DFT results

Within GFN1-xTB (tight binding), ordered InP₀.₆As₀.₄ (R3m, rhombohedral) is found to have a min. optical phonon freq. at Γ (imag. as negative) of 23.96 cm-1.
L12 AuCu3 (Pm-3m) (+1.6% biaxial strain in the (001) plane) was studied in DFT-r2SCAN, where its volume equals 13 Å^3/atom. In the lab, unstrained AuCu3 (Pm-3m) shows a volume of 13.08 Å³/atom (diffraction).
wurtzite zinc selenide was studied in DFT (LDA), where its calculated energy gap equals 1.3 eV. In experiments on it, the band gap is 2.79 eV (single crystal, 295 K, photoconductivity maximum).
Within PBE+D2, NiVN₂Br₂ (P-6m2, hexagonal) is found to have a net magnetization of 0.4 μ_B/atom.
Within MACE-MPA-0 (machine-learned potential), nickel disilicide (NiSi₂) (Fm-3m, cubic) is found to have a polycrystalline P-wave velocity of 6.983 km s⁻¹, a transverse sound velocity vt of the polycrystalline aggregate of 3.250 km s⁻¹ and an elastic Debye temperature θD of 458.0 K.
CsCl-type PtAl (-0.75% (001) biaxial strain) was studied in MEAM (force field) (remark: without LO-TO splitting), where its ω_max(Γ) equals 355 cm-1.
Within DFT-PBEsol, chalcopyrite-type NaPN₂ (-2.4% equibiaxial strain in (001), other strain components zero) is found to have a min. optical phonon freq. at Γ (imag. as negative) of 170.1 cm-1, an ε∞ (isotropic average) of 4.006, a polarization-averaged long-wavelength refractive index of 2.002 and an extraordinary minus ordinary refractive index of 0.005.
hcp yttrium (P6₃/mmc, hexagonal) was studied in DFT-PBE, where its volume equals 33 Å^3/atom. Measurements on it find a volume of 33.18 Å³/atom (diffraction).
Within DFT-PBEsol, ordered LiTa₀.₅Nb₀.₅O₃ (R3, rhombohedral) is found to have an a of 5.138 Å, a lattice parameter c of 13.79 Å, a mass density of 6.062 g cm⁻³, a mean nearest-neighbour distance of 1.932 Å, a shortest center-to-vertex distance in the Nb coordination polyhedron of 1.898 Å and a longest Nb bond length in the first coordination shell of 2.085 Å.
Within DFT (LDA), In2GaNAs2 (Imm2) is found to have a volume of 21 Å^3/atom.
Sn5CuO6 (Pmm2) was studied in PBE+D3(BJ), where its mass density equals 6.059 g cm⁻³, its mean nearest-neighbour distance equals 2.125 Å, its a equals 3.935 Å, its lattice parameter b equals 11.16 Å, its lattice parameter c equals 4.700 Å and its average of the 4 shortest interatomic distances from the Cu site equals 1.964 Å.
CuVSSe (Pmm2, orthorhombic) (+1% (001) biaxial strain) was studied in DFT-PBEsol, where its mean density of states in a window of roughly ±0.2 eV centred on EF equals 0.406 states/eV per atom, its mean Fermi velocity ⟨vF⟩ equals 2.549 10⁵ m/s, its spin polarisation near the Fermi level equals 99.82 %, its largest local magnetic moment (spin contribution) equals 1.825 Bohr magnetons, its strain-induced change in total energy equals 0.844 meV per atom and its half-trace of the in-plane stress tensor (compression negative) equals 0.727 GPa.
Within rev-vdW-DF2, the indium aluminum phosphide InAl₅P₆ (P3m1, trigonal) is found to have an effective mass of electrons of 0.36 m_0.
Within SevenNet-l3i5 (machine-learned potential), CsLiTa2O6 (Fm-3m) (remark: without LO-TO splitting) is found to have an ω_max(Γ) of 847 cm-1.
Within DFT-PBE, the lanthanum scandium aluminum oxide La₂ScAlO₆ (R-3, rhombohedral) is found to have an enthalpy of formation of -3.4 eV atom⁻¹.
ordered In₀.₅Ga₀.₅BN₂ (P3m1, trigonal) was studied in PET-OMAD-S (machine-learned potential), where its volume equals 9 Å^3/atom.
LiBiHfTiO₆ (F-43m, cubic) (9 GPa) was studied in GLLB-SC, where its calculated minimum direct energy gap equals 3.907 eV.
ordered Ti₀.₇₅Hf₀.₂₅ (P6₃/mmc, hexagonal) was studied in DFT (LDA), where its calculated energy gap equals 0.0 eV.
NaSb₂NbO₆ (P4mm, tetragonal) was studied in r²SCAN+rVV10, where its effective mass of electrons equals 0.57 m_0.
pyrochlore lanthanum dititanate (+2% (110) biaxial strain) was studied in DFT (LDA), where its calculated minimum direct energy gap equals 2.699 eV. In the lab, unstrained La2Ti2O7 (monoclinic perovskite, P21) shows a band gap of 3.8 eV.
Within DFT-PBEsol, Ca2TiSnO6 (Pmm2) (remark: doubtful) is found to have a hole effective mass (harmonic mean over directions) of 1.562 m_0.
the calcium lead fluoride CaPbF₄ (R-3m, rhombohedral) (+2% (0001) biaxial strain) was studied in GW (G0W0 from PBE), where its calculated energy gap equals 7.1 eV.
Within PET-OMat-S (machine-learned potential), fluorite-type Al₂Cu is found to have a bulk modulus of 95 GPa. Experiment gives Al2Cu (I4/mcm) a bulk modulus of 117 GPa (powder, equation of state fit).
ZnTe (F-43m) was studied in DFT-PBE, where its mass density equals 5.439 g cm⁻³, its mean nearest-neighbour distance equals 2.675 Å, its a equals 6.177 Å and its average of the 4 shortest interatomic distances from the Zn site equals 2.675 Å. As measured, it has a density of 5.64 g/cm³ (300 K) and a = 6.09 Å (zincblende, 300 K).